Simulation summary

FeNi₃B₃ in Cc, monoclinic, +1.6% biaxial strain in the (001) plane / SevenNet-l3i5 (machine-learned potential) / atomic volume 8.7 Å3/atom
Nb3WO8 in Cmmm, +1.5% biaxial strain in the (100) plane / r²SCAN / atomic volume 11.9 Å3/atom
Bi₂Te₃ (bismuth telluride) in R3̄m, rhombohedral, -1.2% biaxial strain in the (0001) plane / PBE+D3 / atomic volume 34.2 Å3/atom [measured: unstrained Bi2Te3 (R-3m): volume 33.95 Å³/atom (diffraction)]
Ga₂AsSb in P3m1, trigonal, +2% biaxial strain in the (0001) plane / PET-OMAD-S (machine-learned potential) / E_strain 7.341 meV per atom / half-trace of the in-plane stress tensor (compression negative) 2.272 GPa
EuGa₃Al in I4mm, tetragonal, +1.6% uniaxial strain along [001] / GGA-PBE / a-axis length 4.410 Å / lattice constant c 10.82 Å / ρ_calc 6.127 g/cc / mean distance to the closest neighbouring atom 2.725 Å / shortest Al nearest-neighbour distance 2.521 Å / distance from Al to its farthest first-shell neighbor 2.623 Å
TiOF (titanium(III) oxyfluoride) in R3̄m, rhombohedral, -1% biaxial strain in the (0001) plane / PET-OMat-S (machine-learned potential) (remark: doubtful: it relaxed to a cell whose proportions differ from the given one's by over 8%) / E_strain 0.133 meV per atom / half-trace of the in-plane stress tensor (compression negative) 0.398 GPa
Pb₃STe₂ in I4/mmm, tetragonal, +1.6% biaxial strain in the (001) plane / PET-OMat-S (machine-learned potential) / atomic volume 33.7 Å3/atom
Al₃AgSn in Cm, monoclinic, at 10 GPa / GGA-PBEsol / a-axis length 5.040 Å / b 2.937 Å / lattice constant c 11.38 Å / ρ_calc 6.115 g/cc / mean distance to the closest neighbouring atom 2.734 Å / shortest Al nearest-neighbour distance 2.668 Å
Mo₂IrCu in Pmm2, orthorhombic, at 6 GPa / GGA-PBEsol / a-axis length 2.687 Å / b 4.331 Å / lattice constant c 4.725 Å / ρ_calc 13.52 g/cc / mean distance to the closest neighbouring atom 2.661 Å / shortest Ir nearest-neighbour distance 2.650 Å
PbSi₃C₄ in P3m1, trigonal / GGA-PBEsol / atomic volume 12.1 Å3/atom
Na₄TeO₅ in P1̄, triclinic, -3.6% biaxial strain in the (100) plane / GGA-PBE / distance from Na to its farthest first-shell neighbor 2.681 Å / perpendicular strain ε⊥ along the (100) normal 1.735 %
PtPdSi2 in Pmn21, -1.2% uniaxial strain along [100] / revPBE / atomic volume 15.4 Å3/atom
Sr₂HfGeO₆ in Fm3̄m, cubic, on the lattice of Sr2HfSnO6 / PBE+rVV10L / theoretical E_gap 3.24 eV
Ru₂Co₂Cu₃Al₇ in P4mm, tetragonal, at 3 GPa / GGA-PBE / magnetization M 0.02 μB/atom
Mo3S4Te2, sheet, +0.8% uniaxial strain along a shortest lattice vector / GGA-PBEsol / E_strain 0.605 meV per atom / uniaxial stress (tension positive) 0.912 N/m
trigonal lithium niobate, started as R3c / r²SCAN / atomic volume 10.6 Å3/atom [measured: volume 10.62 Å³/atom (300 K, diffraction)]
Zr₂NP in R3̄m, rhombohedral / PET-OMat-S (machine-learned potential) / formation enthalpy -1.48 eV atom⁻¹
WAg in Pm-3m, at 8 GPa / rev-vdW-DF2 / theoretical E_gap 0.00 eV
CaNdZnTaO6 in F-43m / GGA-PBE / formation enthalpy -2.60 eV atom⁻¹
Mn₂PCl in P4mm, tetragonal / vdW-DF-cx / magnetization M 0.00 μB/atom
SbTiO3 in P4mm / PBE+rVV10L+U / theoretical E_gap 0.00 eV
Tl₄O₃, 2D form / HSE06@PBE / E_vac − E_VBM 5.04 eV
In₂GaAlSb₄ in Pmm2, orthorhombic, +1.5% uniaxial strain along [010] / r²SCAN / theoretical E_gap 0.37 eV
Gd₂Y₆Rh₅B₁₂ in C2/m, monoclinic / PBE+U / magnetization M 0.58 μB/atom
Pb3Ge2Sn in P3m1 / revPBE+SOC / theoretical E_gap 0.00 eV
Co6ZnGeC2 in P4/mmm / MACE-MPA-0 (machine-learned potential) / formation enthalpy -0.04 eV atom⁻¹
HfSi3O8 in C2/m / LDA / mean distance d_avg of the 6 nearest atoms from the Hf site 2.021 Å
Al₄P₃As in Amm2, orthorhombic / GFN1-xTB (tight binding) / bulk elastic modulus 70 GPa
AsI₃ (arsenic triiodide) in R3̄, rhombohedral / PBEsol+D3 / hole effective mass (harmonic mean over directions) 1.165 m_e
ZnSiO₃ (zinc metasilicate) in C2/m, monoclinic, +3% uniaxial strain along [010] / r²SCAN / theoretical E_gap 3.59 eV
TiNbSiGe in Pmm2, orthorhombic, -2% biaxial strain in the (001) plane / r²SCAN / atomic volume 15.4 Å3/atom
GaAlSb2 in P3m1, +1% biaxial strain in the (11-20) plane / B3LYP / theoretical E_gap 1.12 eV